Rb2Na2SeTe (space group P4mm) was studied in PBEsol, where its shear modulus (Hill average) equals 10.06 GPa, its Young's modulus (Hill average) equals 25.63 GPa, its elastic constant C11 equals 35.23 GPa, its elastic constant C12 equals 6.59 GPa and its elastic constant C13 equals 14.31 GPa. Ga2SbBi (space group I-42d) was studied in r2SCAN, where its shear modulus (Hill average) equals 29.32 GPa, its Young's modulus (Hill average) equals 73.00 GPa, its elastic constant C11 equals 75.33 GPa, its elastic constant C12 equals 33.38 GPa, its elastic constant C13 equals 33.97 GPa and its elastic constant C33 equals 75.59 GPa. Mo6CuAl (space group Pm-3) was studied in PET-MAD-S 1.6 (machine-learned potential), where its shear modulus (Hill average) equals 116.7 GPa, its Young's modulus (Hill average) equals 291.9 GPa, its elastic constant C11 equals 403.3 GPa, its elastic constant C12 equals 90.65 GPa, its elastic constant C44 equals 95.84 GPa and its Poisson's ratio (Hill average) equals 0.250. Within PBEsol, NaSbF6 (space group R-3) is found to have a shear modulus (Hill average) of 7.31 GPa, a Young's modulus (Hill average) of 15.71 GPa, an elastic constant C11 of 13.98 GPa, an elastic constant C12 of -4.04 GPa and an elastic constant C13 of 6.90 GPa. Within MACE-MPA-0 (machine-learned potential), Hf2V3Cu (space group R-3m) is found to have a shear modulus (Hill average) of 37.74 GPa, a Young's modulus (Hill average) of 102.7 GPa, an elastic constant C11 of 166.2 GPa, an elastic constant C12 of 113.8 GPa, an elastic constant C13 of 83.92 GPa and an elastic constant C33 of 206.9 GPa. CoIn2 (space group I4/mcm) was studied in SevenNet-0 (machine-learned potential), where its shear modulus (Hill average) equals 18.77 GPa, its Young's modulus (Hill average) equals 50.93 GPa, its elastic constant C11 equals 97.33 GPa, its elastic constant C12 equals 52.35 GPa, its elastic constant C13 equals 44.22 GPa and its elastic constant C33 equals 69.25 GPa. Within LDA, B2 CsI is found to have a shear modulus (Hill average) of 10.19 GPa, a Young's modulus (Hill average) of 25.51 GPa, an elastic constant C11 of 29.86 GPa, an elastic constant C12 of 10.76 GPa and an elastic constant C44 of 10.64 GPa. In the lab, CsI (Pm-3m) shows a shear modulus of 7.1 GPa (cubic, 293 K, polycrystal average from single-crystal data), a Young's modulus of 18 GPa, a C11 of 24.46 GPa (CsCl type, single crystal, 298 K), a C12 of 6.61 GPa (CsCl type, single crystal, 298 K, adiabatic) and a C44 of 6.3 GPa (CsCl type, single crystal, 298 K). Zr3TiAg4In4 (space group P-43m) was studied in PET-MAD-S 1.6 (machine-learned potential), where its shear modulus (Hill average) equals 27.63 GPa, its Young's modulus (Hill average) equals 75.03 GPa, its highest zone-centre vibration of the computed cell equals 205.6 cm⁻¹, its energy of mixing from ZrAgIn and TiAgIn in the F-43m structure equals 6.881 meV/atom, its Poisson's ratio (Hill average) equals 0.358 and its longitudinal speed of sound in a polycrystal equals 4.084 km/s. Within MACE-MPA-0 (machine-learned potential), BaMn2PbGe (space group Cmcm) (remark: not the ground state) is found to have a shear modulus (Hill average) of 23.69 GPa, a Young's modulus (Hill average) of 60.06 GPa, a highest zone-centre vibration of the computed cell of 211.8 cm⁻¹, a Poisson's ratio (Hill average) of 0.268, a longitudinal speed of sound in a polycrystal of 3.244 km/s and a transverse speed of sound in a polycrystal of 1.827 km/s. Within PET-MAD-S 1.6 (machine-learned potential), Ti3WRu2 (space group P4/mmm) is found to have a shear modulus (Hill average) of 78.92 GPa, a Young's modulus (Hill average) of 205.1 GPa, an elastic constant C11 of 313.6 GPa, an elastic constant C12 of 111.2 GPa, an elastic constant C13 of 86.07 GPa and an elastic constant C33 of 338.3 GPa. MgPd2Sb (space group Fm-3m) was studied in PET-OMAD-S (machine-learned potential), where its shear modulus (Hill average) equals 27.53 GPa, its Young's modulus (Hill average) equals 76.47 GPa, its elastic constant C11 equals 126.8 GPa, its elastic constant C12 equals 108.9 GPa, its elastic constant C44 equals 55.68 GPa and its Poisson's ratio (Hill average) equals 0.389. Within EAM (force field), TiTaWMo (space group Cmm2) is found to have a shear modulus (Hill average) of 86.23 GPa, a Young's modulus (Hill average) of 226.4 GPa, a Poisson's ratio (Hill average) of 0.313, a longitudinal speed of sound in a polycrystal of 5.001 km/s, a transverse speed of sound in a polycrystal of 2.611 km/s and an elastic Debye temperature of 340.3 K. Rb4Sr4AsPBi2 (space group I4mm) was studied in MACE-MPA-0+D3(BJ) (machine-learned potential), where its shear modulus (Hill average) equals 5.89 GPa, its Young's modulus (Hill average) equals 16.11 GPa, its elastic constant C11 equals 38.57 GPa, its elastic constant C12 equals 7.46 GPa, its elastic constant C13 equals 15.23 GPa and its elastic constant C33 equals 30.42 GPa. V2Al (space group I4/mmm) was studied in MACE-MPA-0 (machine-learned potential), where its shear modulus (Hill average) equals 70.55 GPa, its Young's modulus (Hill average) equals 181.7 GPa, its elastic constant C11 equals 205.9 GPa, its elastic constant C12 equals 131.1 GPa, its elastic constant C13 equals 103.8 GPa and its elastic constant C33 equals 197.1 GPa. CuCNSe (space group R3m) was studied in PET-OMAD-S (machine-learned potential), where its shear modulus (Hill average) equals 14.17 GPa, its Young's modulus (Hill average) equals 38.54 GPa, its elastic constant C11 equals 51.42 GPa, its elastic constant C12 equals 28.79 GPa, its elastic constant C13 equals 31.48 GPa and its elastic constant C33 equals 181.7 GPa. Within PET-OMat-S (machine-learned potential), SnSiS2Se2 (space group C2) is found to have a shear modulus (Hill average) of 10.21 GPa, a Young's modulus (Hill average) of 25.94 GPa, a Poisson's ratio (Hill average) of 0.270, a longitudinal speed of sound in a polycrystal of 3.039 km/s, a transverse speed of sound in a polycrystal of 1.706 km/s and an elastic Debye temperature of 183.8 K. Within PET-OMat-S (machine-learned potential), Zr5Co4Cu (space group P4/mmm) is found to have a shear modulus (Hill average) of 35.26 GPa, a Young's modulus (Hill average) of 96.81 GPa, an elastic constant C11 of 174.7 GPa, an elastic constant C12 of 106.8 GPa, an elastic constant C13 of 101.9 GPa and an elastic constant C33 of 170.9 GPa. Cu2In4SbPSe4 (space group C222) was studied in PET-OMat-S (machine-learned potential), where its shear modulus (Hill average) equals 21.03 GPa, its Young's modulus (Hill average) equals 55.27 GPa, its Poisson's ratio (Hill average) equals 0.314, its longitudinal speed of sound in a polycrystal equals 3.804 km/s, its transverse speed of sound in a polycrystal equals 1.980 km/s and its elastic Debye temperature equals 219.3 K. TiNbCN (space group Pmma) was studied in PET-OMat-S (machine-learned potential), where its shear modulus (Hill average) equals 121.2 GPa, its Young's modulus (Hill average) equals 314.7 GPa, its Poisson's ratio (Hill average) equals 0.298, its longitudinal speed of sound in a polycrystal equals 8.026 km/s, its transverse speed of sound in a polycrystal equals 4.304 km/s and its elastic Debye temperature equals 651.8 K. As measured, TiNbCN (alloy, Fm-3m) has a Young's modulus of 460 GPa (sound velocity) and a Poisson's ratio of 0.22 (sound velocity). Within PET-OMat-S (machine-learned potential), Hf2Ru3Ni (space group R-3m) is found to have a shear modulus (Hill average) of 61.06 GPa, a Young's modulus (Hill average) of 166.9 GPa, an elastic constant C11 of 306.7 GPa, an elastic constant C12 of 203.3 GPa, an elastic constant C13 of 135.3 GPa and an elastic constant C33 of 317.5 GPa. Within PBEsol, LiLu2AuO2Te2 (space group P-4m2) is found to have a shear modulus (Hill average) of 36.23 GPa, a Young's modulus (Hill average) of 94.04 GPa, an elastic constant C11 of 149.2 GPa, an elastic constant C12 of 51.07 GPa and an elastic constant C13 of 48.74 GPa. MgCd2HgSe4 (space group P3m1) was studied in PBEsol, where its shear modulus (Hill average) equals 14.49 GPa, its Young's modulus (Hill average) equals 39.68 GPa, its elastic constant C11 equals 71.40 GPa, its elastic constant C12 equals 43.66 GPa and its elastic constant C13 equals 36.29 GPa. Au6Pd (space group P4/mmm) was studied in SevenNet-l3i5 (machine-learned potential), where its shear modulus (Hill average) equals 24.43 GPa, its Young's modulus (Hill average) equals 68.83 GPa, its elastic constant C11 equals 142.6 GPa, its elastic constant C12 equals 122.3 GPa, its elastic constant C13 equals 114.1 GPa and its elastic constant C33 equals 145.2 GPa. Within PET-OMat-S (machine-learned potential), La8AgAuAl2 (space group I4/mmm) is found to have a shear modulus (Hill average) of 18.16 GPa, a Young's modulus (Hill average) of 44.34 GPa, a Poisson's ratio (Hill average) of 0.221, a longitudinal speed of sound in a polycrystal of 2.764 km/s, a transverse speed of sound in a polycrystal of 1.654 km/s and an elastic Debye temperature of 174.1 K.